Compound, Symmetry, Method, Result, expt.
InN3Sr3, "P63/m, No. 176", HSE06, calculated band gap 1.16 eV, -
InGa7Sb8, F-43m, r²SCAN+rVV10, crystallographic density D_x 5.61 g/cm^3; energy above the lowest-energy combination of other phases 10 meV per atom; atomization energy per atom 3.08 eV atom⁻¹, -
MgBeSiB5, Cmce, r2SCAN, formation energy from the elements -0.09 eV atom⁻¹, -
MoO3, "P21, No. 4", r2SCAN, average volume per atom 14.6 Å³ per atom, MoO3 (Pnma): volume = 12.69 Å³/atom (diffraction)